Calculated properties

Calculations on La2Cr4SiGe3C2 in I4mm, #107 with MACE-MPA-0 (machine-learned potential) yield a mean atomic volume of 15.3 Å^3/atom.
Calculations on NiAs-type NbS in P6_3/mmc, #194 (+1.5% (10-10) biaxial strain) with MACE-MPA-0 (machine-learned potential) yield a mean atomic volume of 15.9 Å^3/atom. In the lab, unstrained NbS (P63/mmc) shows a volume of 15.42 Å³/atom (diffraction).
With r²SCAN, we obtain for BeCuInSe3 in Cm, #8 (in the BeCuGaSe3 lattice) an average nearest-neighbor distance of 2.266 Å and an average In-site bond length (4 nearest neighbors) of 2.551 Å.
Calculations on BiSbIn2O6 in Pmn2_1, #31 (+1% strain applied along the [001] axis) with r²SCAN yield an ε(0) of 28.7.
Calculations on TiSSe in Pnma, #62 with PET-OMAD-S (machine-learned potential) yield a bulk elastic modulus of 31 GPa.
Calculations on MgV2Ga4 in I4/mmm, #139 with PET-OMAD-S (machine-learned potential) yield an E_form of -0.21 eV/atom.
Calculations on TaW5 in Cmmm, #65 with EAM (force field) yield a minimum optical phonon frequency ω_min at the Γ point (imaginary modes negative) of 122.7 1/cm.
Calculations on Zn4S3Te in R3m (-3% uniaxial strain along [0001]) with PBEsol (remark: without LO-TO splitting) yield a top zone-centre optical mode of 344 1/cm.
Calculations on RbCsMgBrCl3 in I4mm, #107 (+1% (001) biaxial strain) with PET-OMAD-S (machine-learned potential) yield a strain energy Es of 0.848 meV atom⁻¹ and a mean biaxial stress (tension positive) of 0.436 GPa.
With r²SCAN, we obtain for MgCdZn2O4 in P3m1, #156 an orientationally averaged effective hole mass (harmonic average) of 0.752 m0.
With AK13, we obtain for Sr3Sn2O7 in Cmmm, #65 a calculated direct band gap of 3.230 eV.
With HSE06, we obtain for CdPbGeO4 in Pmc2_1, #26 (in the CdSnGeO4 lattice) (remark: doubtful: this method may have relaxed the cell to another structure than the given one) a calculated band gap of 0.90 eV.
Calculations on K2Li2HfSe4 in C2/m, #12 with HSE06 (remark: without LO-TO splitting) yield a top zone-centre optical mode of 426 1/cm.
With HSE06, we obtain for YNbO4 in Cmc2_1, #36 a mean atomic volume of 13.1 Å^3/atom. In the lab, YNbO4 (C2/c) shows a volume of 12.36 Å³/atom (diffraction).
Calculations on TiAl3-type Pd3In in I4/mmm with HSE12s yield a mean atomic volume of 16.0 Å^3/atom.
With PBEsol, we obtain for Hf2SiGe in Amm2, #38 (in the Ti2SiGe lattice) a DOS within ~0.2 eV of EF of 0.210 states/eV per atom, a polarization-averaged intraband plasma energy of 3.842 eV and a (ρλ)_avg over directions of 23.90 10⁻¹⁶ Ω m².
With PBEsol, we obtain for TaNbMo8 in Cmmm (+2% biaxial strain in the (001) plane) (remark: doubtful) a DOS within ~0.2 eV of EF of 0.502 states/eV per atom and a strain energy Es of 14.23 meV atom⁻¹.
With HSE06, we obtain for BAl2N3 in Cc, #9 (-2% (100) biaxial strain) a calculated band gap of 4.15 eV.
With LAK, we obtain for Lu2PdAg in P4/mmm (+0.5% uniaxial strain along [110]) (remark: doubtful) a DOS within ~0.2 eV of EF of 0.521 states/eV per atom and a mean Fermi speed of 7.192 10⁵ m/s.
With N12, we obtain for PtNiSi in P3m1, #156 (+3.6% strain applied along the [1-100] axis) (remark: doubtful: it relaxed to a cell whose proportions differ from the given one's by over 8%) a DOS within ~0.2 eV of EF of 0.464 states/eV per atom, a strain energy Es of 4.555 meV atom⁻¹ and a uniaxial tensile stress (negative in compression) of 2.937 GPa.
With PBEsol, we obtain for Co5Al4Sn in P4/mmm, #123 (remark: without LO-TO splitting) a top zone-centre optical mode of 412 1/cm.
Calculations on B3PAsSb in Cm, #8 (-0.8% strain applied along the [100] axis) with PET-OMAD-S (machine-learned potential) yield a directionally averaged lattice thermal conductivity κL at room temperature of 142.6 W/m·K and a direction-averaged lattice contribution to the thermal conductivity at room temperature with every element isotopically pure of 159.5 W/m·K.
Calculations on MgCdZn2TeSe3 in Cm, #8 with PBEsol yield a mean atomic volume of 26.1 Å^3/atom.
Calculations on Pb3Se2Te in C2/c with PET-MAD-S 1.6 (machine-learned potential) yield a mean atomic volume of 31.5 Å^3/atom.
With TPSSh, we obtain for Li2HfWO6 in R-3 a mean atomic volume of 10.8 Å^3/atom.
With LDA, we obtain for LaPdInGa2 in I-4m2 a DOS within ~0.2 eV of EF of 0.424 states/eV per atom.
With rVV10, we obtain for As2S2Te in R3m, #160 an orientationally averaged effective hole mass (harmonic average) of 0.303 m0.
Calculations on Mg2CdZnO4 in P4mm, #99 (-3% (001) biaxial strain) with r²SCAN yield a mean atomic volume of 10.6 Å^3/atom.
With PBEsol, we obtain for RbTl2TaO4 in Cm, #8 (remark: without LO-TO splitting) a top zone-centre optical mode of 839 1/cm.
Calculations on K3Au2Br in P4/mmm, #123 with MACE-MPA-0 (machine-learned potential) yield a mean atomic volume of 32.3 Å^3/atom.
Calculations on La2Co4Ge3As in Amm2 with MACE-MPA-0 (machine-learned potential) (remark: without LO-TO splitting) yield a top zone-centre optical mode of 257 1/cm.
With r²SCAN, we obtain for CsCaLaCl6 in P312, #149 a minimum optical phonon frequency ω_min at the Γ point (imaginary modes negative) of 29.95 1/cm, a direction-averaged optical dielectric constant of 2.373, an orientationally averaged refractive index in the long-wavelength limit of 1.541 and a birefringence Δn (ne − no) of -0.058.